First-principles data

Formula & Symmetry & Case & observed & Theory & Remark & Cell volume per atom [Å3/atom] \\
\hline
hcp Re & P63/mmc & at 5 GPa & Re (P63/mmc) at ambient pressure: volume = 14.71 Å³/atom (diffraction) & LDA & - & 14.2 \\
Mo3NbS8 & P-6m2 & - & - & PBEsol+D3(BJ)-ATM & - & 16.8 \\
ZrMoC2 & P4/mmm & (001) plane strained biaxially by +1.5% & - & PET-OMAD-S (machine-learned potential) & - & 11.6 \\
Zr2InN & P63/mmc & - & - & MACE-MPA-0 (machine-learned potential) & - & 17.5 \\
cubic BaSnO3 & Pm-3m & - & volume = 13.87 Å³/atom (diffraction) & r²SCAN & - & 14.1 \\
RbLaMnO3 & Imm2 & at a pressure of 2 GPa & - & GGA-PBEsol & - & 14.8 \\
ZrTaTi2Si4 & Cmmm & (001) plane strained biaxially by -2.25% & - & GGA-PBEsol & - & 15.1 \\
ScAlO3 & R3m & - & ScAlO3 (Pnma): volume = 9.30 Å³/atom (293 K, diffraction) & GGA-PBE & - & 10.6 \\
PbSi3C4 & R3m & - & - & GFN1-xTB (tight binding) & - & 13.6 \\
GeTiO4 & P63 & - & - & rigid-ion Morse (force field) & doubtful & 22.0 \\
Ga2AlSb3 & P3m1 & - & - & r2SCAN+D3(BJ) & - & 28.6 \\
Al3Ga3WO12 & R3 & at a pressure of 3 GPa & - & PET-OMat-S+D3(BJ) (machine-learned potential) & - & 9.6 \\
PtS2 & P-3m1 & (0001) plane strained biaxially by +1% & unstrained PtS2 (P-3m1): volume = 18.26 Å³/atom (diffraction) & LDA & - & 16.4 \\
NbTi3O8 & C2/m & (001) plane strained biaxially by -1.2% & - & GGA-PBE & - & 10.9 \\
Sn2GeSiO8 & Pm & (001) plane strained biaxially by -3% & - & SevenNet-l3i5 (machine-learned potential) & - & 10.4 \\
rhombohedral perovskite LaAlO3 & - & - & volume = 11.05 Å³/atom (diffraction) & r²SCAN & - & 10.9 \\